formula; symmetry; theory; volume [A^3/atom]; lab value
zinc-blende CdSe; F-43m; r2SCAN+D3(BJ); 28; CdSe (P63mc): volume = 28.05 Å³/atom (diffraction)